Task: estimate the r2SCAN+U result for CaFe4V2O12 (R3m).
Answer: total magnetic moment per atom 0.0 Bohr magnetons per atom

Q: What does HSE06 with spin-orbit coupling give for CsMoO3F (P4bm)?
A: The calculated electronic band gap is 2.9 eV.

Task: estimate the r2SCAN+U result for potassium vanadyl phosphate (KVO(PO4)) (P4/n).
Answer: enthalpy of formation -2.5 eV/atom

Q: What does r2SCAN+U give for the (100) surface of Ni2GeO4 (Fd-3m) (remark: may be polar)?
A: The surface energy σ is 1.7 J/m2.

Task: estimate the r2SCAN+U result for Gd2NiO4 (I4/mmm).
Answer: calculated lowest direct bandgap 2.48 eV

Q: What does r²SCAN give for K5SiN3 (P21/m)?
A: The atomic volume is 33 Å3/atom.

Task: estimate the r2SCAN+U result for potassium trichlorocuprate(II) (KCuCl3) (Cmcm).
Answer: bulk modulus K 25 GPa

Q: What does r²SCAN give for LiRhSn (P63/mmc)?
A: The calculated electronic band gap is 0.0 eV.

Q: What does r²SCAN give for Ni3Mo8N12 (P-31m)?
A: The crystallographic density Dx is 8.11 g/cc, the formation energy with respect to competing phases is 1 meV atom⁻¹, the atomisation energy per atom is 5.52 eV/atom and the total DOS at the Fermi energy is 0.15 per eV per atom.

Task: estimate the r²SCAN result for Mg3VNiCu (F-43m).
Answer: largest atom-resolved magnetic moment 1.62 Bohr magnetons, magnetization 0.12 T, magnitude of the spin polarisation P at the Fermi energy 15 % and lowest energy among non-FM spin configurations, referenced to FM -36 meV per magnetic atom

Q: What does r2SCAN+rVV10 give for Mg2(BO3)(OH) (Ama2)?
A: The atomic volume is 14 Å3/atom.

Q: What does r2SCAN+U give for CuPdO2 (P2/m)?
A: The crystallographic density Dx is 7.17 g/cc and the formation energy with respect to competing phases is 37 meV atom⁻¹.

Task: estimate the r2SCAN+rVV10 result for InSnSiN3 (Pmn21).
Answer: enthalpy of formation -0.5 eV/atom

Task: estimate the r²SCAN result for KNaBa2CrRu2TaO12 (Cmme).
Answer: enthalpy of formation -2.2 eV/atom

Task: estimate the r2SCAN+U result for Ti2RuIr2SiO12 (Cmmm).
Answer: bulk modulus K 267 GPa

Task: estimate the HSE06 result for GdY3RuI5 (Aem2).
Answer: calculated electronic band gap 0.5 eV

Task: estimate the r2SCAN+U result for perovskite MnVO3.
Answer: calculated electronic band gap 0.4 eV

Task: estimate the r2SCAN+rVV10 result for GaP3N6 (Pna21).
Answer: calculated lowest direct bandgap 4.45 eV

Task: estimate the r²SCAN result for Y2Fe3Si4 (Ibam).
Answer: calculated electronic band gap 0.0 eV

Q: What does HSE06 give for (CH3Cl)2(Cl2) (P21/c)?
A: The calculated lowest direct bandgap is 4.55 eV.

Q: What does HSE06 give for InAl4N5 (I-4)?
A: The calculated electronic band gap is 4.2 eV.
When Al0.8In0.2N (alloy, P63mc) is measured, the band gap is 4.44 eV (film, in the basal plane, 300 K, spectroscopic ellipsometry).

Task: estimate the r²SCAN result for K5HfO3N (Pbca).
Answer: enthalpy of formation -1.6 eV/atom

Q: What does r²SCAN give for NiAs-type manganese antimonide (P63/mmc)?
A: The bulk modulus K is 54 GPa.

Q: What does r²SCAN give for Ag3F8 (P21/c)?
A: The enthalpy of formation is -1.2 eV/atom.